- β-Si3N4 (space group P63/m), at 20 GPa: GGA-PBEsol static permittivity 8.2; vs measured: Si3N4 (β, P63/m) at ambient pressure: static permittivity 7.9 (ceramic, 298 K)
- YScAlN3 (space group Imm2), -3% biaxial strain in the (010) plane: GGA-PBEsol longest distance from Sc to its first shell of neighbours 2.377 Å, strain normal to the (010) plane 2.239 %
- ordered Cd0.875Hg0.125Se (space group P3m1): GGA-PBEsol energy of formation -0.51 eV/atom
- BaSrHf2O6 (space group P4/mmm): HSEsol calculated band gap 5.07 eV
- Cu3AsS4 (space group Pmn21), -0.8% biaxial strain in the (001) plane: PBEsol+D3(BJ) volume 17.2 Å³/atom; vs measured: unstrained Cu3AsS4 (Pmn21): volume 18.46 Å³/atom (diffraction)
- KSrZrNbO6 (space group P42/mmc): GGA-PBEsol energy relative to the F-43m order 7.857 meV/atom
- Zn4SSe2Te (space group P3m1): r²SCAN energy of formation -0.77 eV/atom
- ScIn2AlO6 (space group R3), -2.4% biaxial strain parallel to (0001): GGA-PBEsol volume 11.0 Å³/atom
- TaVN2 (space group P-6m2), +1% biaxial strain in the (0001) plane: r²SCAN+SOC density of states within about 0.2 eV of the Fermi level 0.063 states/eV per atom
- CdZnSe2 (space group R3m): PBE0@PBE calculated smallest direct gap 2.279 eV; vs measured: CdZnSe2 (alloy, F-43m): band gap 2.1 eV (experimental value quoted from Adachi's 2009 compilation)
- NbWSe2Te2 (space group P3m1): rev-vdW-DF2 lattice constant a 3.484 Å, lattice constant c 13.53 Å, density 8.056 g/cm³, mean distance to the nearest neighbour 2.644 Å, shortest distance from W to its first shell of neighbours 2.572 Å, longest distance from W to its first shell of neighbours 2.739 Å
- zirconium(IV) sulfide (space group P21/c): GGA-PBEsol hole mass (harmonic mean over directions) 0.429 m_e